PBEsol predicts that HfZrO₂Se₂ (space group Pmm2, No. 25) (at 5 GPa) (remark: doubtful) has an average high-frequency dielectric constant of 10.85 and an orientationally averaged refractive index in the long-wavelength limit of 3.293.

PBEsol gives LaGdGeN2O2 (space group P3m1) an electron effective mass m* of 0.57 m₀.

When unstrained SiO2 (P42/mnm) is measured, the optical gap is 8.75 eV (single crystal, 290 K, optical absorption threshold). PBEsol+D3 gives β-tridymite SiO₂ (space group P6₃/mmc, No. 194) (+1.5% shear strain between [11-20] and [0001]) a computed direct band gap of 6.095 eV.

r²SCAN predicts that BaSrSn4O6 (space group Amm2) has a volume of 19.8 Å^3/atom.